C2Cl4F2 [C2/m, No. 12] was studied in HSE06, where its theoretical band gap equals 6.48 eV.
Within r²SCAN, Hf3PbO [Cmcm] is found to have a magnetic moment of 0.00 μ_B/atom.
Cu3NbSe2Te2 [Cmm2, No. 35] was studied in strained cells' levels (r2SCAN, without spin-orbit coupling), where its hole deformation potential equals 0.9 eV.
AgHg2AlS4 [I-42m] was studied in HSE06 with spin-orbit coupling where it matters, at 300 K, where its electron density-of-states effective mass (HSE06) equals 0.17 m₀.
MgSe3Zn2 [Cc, No. 9] was studied in r2SCANh, where its magnetic moment equals 0.00 μ_B/atom.
CaMoN3 [C2/m] was studied in G0W0 from r2SCAN (with r2SCAN's spin-orbit coupling added), where its minimum vertical band gap from one-shot GW with spin-orbit coupling equals 1.72 eV and its theoretical offset of the smallest direct gap above the band gap in G0W0 with SOC equals 0.00 eV.
SrSc2O4 [Cmcm] was studied in r²SCAN, where its modulus of elasticity in shear equals 86 GPa and its elastic modulus (E) equals 217 GPa.
Within PBEsol, B2Co5Si [I4/mcm, No. 140] is found to have a bulk modulus K of 220 GPa.
Cu2GeSe4Sr [Ama2, No. 40] was studied in r²SCAN, where its enthalpy of formation equals -0.81 eV/atom.
Within r²SCAN, CaSi4Sr [P-3m1, No. 164] is found to have an enthalpy of formation of -0.41 eV/atom.
Within r²SCAN, Re2V13 [P-1, No. 2] is found to have a plasma frequency anisotropy ωp,mid/ωp,max along the principal axes of 0.94, a solar absorptance of a flat surface of 37 %, a luminous transmittance in daylight (200 nm film) of 0.00 %, a plasmonic quality factor −ε1/ε2 at 555 nm of 0.00, a power reflection coefficient at 555 nm of 55 % and a reflectance difference between polarizations at 555 nm of 1 points.
Within r²SCAN, the (100) surface of SnAsN3 [P21] is found to have an E_vac − E_VBM of 4.43 eV.
Within perturbation theory (r2SCAN), TlYTe2 [R-3m] is found to have an ε_inf specified in the AMSET settings of 8.9.
CoGaMn [P3m1, No. 156] was studied in r²SCAN, where its modulus of elasticity in shear equals 65 GPa and its elastic modulus (E) equals 167 GPa.
KPZn [P4/nmm, No. 129] was studied in r²SCAN, where its enthalpy of formation equals -0.54 eV/atom.
Within r²SCAN, BaTa2O6 (barium metatantalate) [Fm-3m, No. 225] is found to have a bulk modulus K of 216 GPa.
Within derived from Eliashberg theory (on r2SCAN's linear response, with PBEsol's spin-orbit correction), HfOs2Zr [Fm-3m, No. 225] is found to have a clean-limit depairing current density of 0.00 MA/cm².
Within Boltzmann equation in r2SCAN, Al3Ca3N5 [P-1, No. 2] is found to have a wave-like tunneling fraction of the lattice thermal conductivity at 300 K from the Boltzmann transport equation with r2SCAN of 10.59 %, a ratio of largest to smallest principal lattice thermal conductivity at 300 K from the phonon Boltzmann equation at the r²SCAN level of 1.40, a worst-direction phonon thermal conductivity kph at 300 K (Boltzmann transport, r2SCAN) of 4.69 W/(m K), an average relative linewidth ⟨Γ/ω⟩ at 300 K from the r2SCAN phonon Boltzmann equation of 1.61 % and a r2SCAN direction-averaged lattice thermal conductivity κL at 300 K of 5.4 W/(m K).
Within strained cells' levels (r2SCAN, without spin-orbit coupling), CuGaGeTe4 [I-4] is found to have a hole deformation potential of 2.3 eV.
Within r2SCAN+rVV10, Ge2Sb2Se5 [P-3m1, No. 164] is found to have an enthalpy of formation of -0.23 eV/atom.
Within r²SCAN, the (11-20) surface plane of Al3Cr2Dy2Fe12 [R-3m, No. 166] is found to have a surface energy σ of 1.97 J m-2.
Within Boltzmann equation in r2SCAN+rVV10, with As's mass set to 168, AgAl3As2Te2 [P-4m2] (temperature: 300, mass of: As, mass: 168.0) is found to have a Tr(κph)/3 at T = 300 K from the phonon Boltzmann equation at the r2SCAN level, with one atomic species assigned a different mass of 3.04 W/(m K), a largest principal value of the r2SCAN BTE lattice thermal conductivity tensor at 300 K with the mass of one element artificially altered of 3.97 W/(m K), a κ_lat along the lowest-conductivity axis (T = 300 K, BTE, r²SCAN, mass of one atomic species changed) of 1.18 W/(m K), a κL,max/κL,min at 300 K (r²SCAN, BTE, mass of one element modified) of 3.36, a r2SCAN BTE isotope-pure κph at T = 300 K, averaged over directions, with one element assigned a different mass of 3.07 W/(m K) and a r²SCAN BTE mode-averaged phonon linewidth normalized by frequency at 300 K with mass substitution on one element of 2.07 %.
Within r2SCAN+U with independent particles and HSE06's gap, where absorption reaches 1 per μm, O9Sr2V3 [Cc, No. 9] (gap: HSE06, wavelength: 270, thickness: 500) (remark: 0.92 eV above the gap) is found to have an absorption onset (α = 1 μm⁻¹) of 4.03 eV.
Within r²SCAN, Cu2InBSe4 [I-4] is found to have an average volume per atom of 20.6 A^3/atom.
NaGdTi2O6 [Pmn21] was studied in HSE06, where its theoretical smallest direct gap equals 4.06 eV and its theoretical band gap with SOC equals 3.99 eV.
Within r2SCAN+rVV10, RhSnS [P21/c] is found to have an enthalpy of formation of -0.64 eV/atom.
Within r2SCAN, from the Fermi surface, Bi2HTi [R3m, No. 160] is found to have an average plasma frequency of 5.70 eV.
Within r2SCAN, from the Fermi surface, GeIrZr [Pnma, No. 62] is found to have an average plasma frequency of 2.94 eV.
The (110) surface plane of KLa2NbO6 [P2_1/c, No. 14] was studied in r²SCAN, where its surface energy σ equals 0.71 J m-2.
Within Boltzmann equation in r2SCAN, InO3Sn [P-31m, No. 162] is found to have a ratio of largest to smallest principal lattice thermal conductivity at 300 K from the phonon Boltzmann equation at the r²SCAN level of 2.49, a worst-direction phonon thermal conductivity kph at 300 K (Boltzmann transport, r2SCAN) of 9.95 W/(m K), a mean phonon Γ/ω (r2SCAN, 300 K) of 0.9 % and a mean κ_lat at T = 300 K obtained by solving the phonon Boltzmann equation with r2SCAN force constants of 19.84 W/(m K).
Measurements on Bi2O11Te4 (P21/c) find a volume of 15.40 Å³/atom (diffraction). Within r2SCANh, Bi2O11Te4 [P2_1/c, No. 14] is found to have an average volume per atom of 15.6 A^3/atom.
CCuZr3 [Cmcm, No. 63] was studied in PBEsol, where its ρph(300 K) along the most conductive axis equals 37.56 μΩ cm, its ratio of the largest to the smallest principal resistivity equals 1.15, its electron-phonon resistivity at 77 K in the Ziman approximation equals 5.74 μΩ cm, its temperature coefficient of resistivity (TCR) due to electron-phonon scattering at 300 K equals 0.379 % per K, its Drude transport lifetime τtr at T = 300 K equals 14.0 fs and its ħω_p (PBEsol) equals 2.97 eV.